DFT results

Formula, Space group, Case, Method, Remark, Result, expt.
indium(II) telluride, P6_3/mmc, -, PET-OMAD-S+D3(BJ) (machine-learned potential), -, volume 32.9 Å³/atom, InTe (Fm-3m): volume 29.22 Å³/atom (diffraction)
Ru2CaSrO6, Imm2, "+2% uniaxial strain along [100], other dimensions held", WC, -, density of states within about 0.2 eV of the Fermi level 0.507 states/eV per atom; spin polarisation near the Fermi level -31.79 %; largest spin moment on one atom 1.246 μB, -
CoFeB2, I-4m2, -1.5% biaxial strain in the (001) plane, MACE-MPA-0 (machine-learned potential), -, "energy relative to the unstrained cell 4.751 meV/atom; mean in-plane stress, positive in tension -6.625 GPa", -
BiCuC2O6, R-3, -, PBE+D3(BJ), doubtful: it includes the strain energy of another functional's geometry, formation energy -1.15 eV/atom, -
anatase-type SnO2, I41/amd, -, rVV10, -, bulk modulus 141 GPa, SnO2 (P42/mnm): bulk modulus 205 GPa
Nb5ZrN6, R32, "+4.5% biaxial strain in the (10-10) plane, other dimensions held", PET-MAD-S 1.6 (machine-learned potential), -, "energy relative to the unstrained cell 82.24 meV/atom; mean in-plane stress, positive in tension 26.12 GPa", -
Sn2ZrS3Se3, -, nanosheet, HSEsol, doubtful, electron affinity 5.61 eV, -
Zn8S7Se, P3m1, +0.75% biaxial strain in the (0001) plane, DFT (PBE), -, lattice constant a 3.900 Å; lattice constant c 25.21 Å; density 4.133 g/cm³; mean distance to the nearest neighbour 2.365 Å; shortest distance from Zn to its first shell of neighbours 2.350 Å; longest distance from Zn to its first shell of neighbours 2.476 Å, -